First-principles data

crystal	symmetry	method	remark	highest optical phonon frequency at Γ [1/cm]	expt.
pretulite (ScPO4)	-	optB86b-vdW	without LO-TO splitting	1048	-
1T-ZrSe2	P-3m1	PBE+D3	without LO-TO splitting	249	-
orthorhombic PdSe2	Pbca	r2SCAN-L	without LO-TO splitting	255	highest zone-centre phonon = 271.5 cm⁻¹ (orthorhombic puckered pentagonal layered, 300 K, Raman)
delafossite CuGaO2	#166	BLYP	without LO-TO splitting	655	highest zone-centre phonon = 729 cm⁻¹ (rhombohedral delafossite, Raman spectroscopy)
spinel ZnGa2O4	#227	DFT-LDA	without LO-TO splitting	706	highest zone-centre phonon = 714 cm⁻¹ (Raman)
HgTe	F-43m	vdW-DF-cx	without LO-TO splitting	107	HgTe (zinc blende, F-43m): highest zone-centre phonon = 116 cm⁻¹ (film, 1.5 K, resonant Raman scattering)
orthorhombic Sb2Se3	#62	BEEF-vdW	without LO-TO splitting	220	highest zone-centre phonon = 213.3 cm⁻¹ (orthorhombic Pbnm, single crystal, Raman spectroscopy)
wurtzite CdS	#186	optB88-vdW	without LO-TO splitting	286	CdS (F-43m): highest zone-centre phonon = 246 cm⁻¹ (film, 4.1 nm, 100 K, in situ resonant Raman)